How well do first-principles methods describe stannite Cu2CdSnS4?

Melting point
- calculated, PBEsol: 901.1 K
- lab: 930 °C, or 1203 K (congruent, DTA)
- lab: 926 °C, or 1199 K (tetragonal, incongruent (peritectic))
- lab: 920 °C, or 1193 K (tetragonal, incongruent (peritectic))

Lattice constant a
- calculated, PBE: 5.634 Å
- calculated, HSE06: 5.618 Å
- calculated, PBEsol: 5.537 Å
- calculated, r²SCAN: 5.584 Å
- lab: 5.586 Å (298 K)
- lab: 5.59 Å (tetragonal)
- lab: 5.587 Å (stannite, 300 K)

Band gap
- calculated, vdW-DF3-opt2: 0.00 eV
- calculated, HISS: 1.81 eV
- calculated, PBE0: 1.87 eV
- calculated, mBJ: 0.56 eV
- calculated, LDA: 0.00 eV
- calculated, WC: 0.00 eV
- calculated, MS0: 0.20 eV
- calculated, r²SCAN: 0.29 eV
- calculated, PBEsol: 0.00 eV
- calculated, GW (G₀W₀@HSE06): 0.83 eV
- calculated, PBE: 0.00 eV
- calculated, HSE06: 1.09 eV
- calculated, B1WC: 1.11 eV
- calculated, LAK: 0.57 eV
- lab: 1.38 eV
- lab: 1.45 eV
- lab: 1.4 eV (tetragonal)
- lab: 1.29 eV (stannite, direct)

Density
- calculated, PBE: 4.621 g/cm³
- calculated, PBEsol: 4.866 g/cm³
- calculated, r²SCAN: 4.76 g/cm³
- calculated, r²SCAN+rVV10: 4.83 g/cm³
- calculated, HSE06: 4.691 g/cm³
- calculated, r²SCANh: 4.77 g/cm³
- lab: 4.75 g/cm³ (tetragonal, experimental)
- lab: 4.766 g/cm³ (tetragonal, X-ray density)

Lattice constant c
- calculated, r²SCAN: 10.88 Å
- calculated, PBE: 11.02 Å
- calculated, PBEsol: 10.83 Å
- calculated, HSE06: 10.91 Å
- lab: 10.834 Å (stannite, 300 K)
- lab: 10.83 Å (298 K)
- lab: 10.844 Å (powder XRD)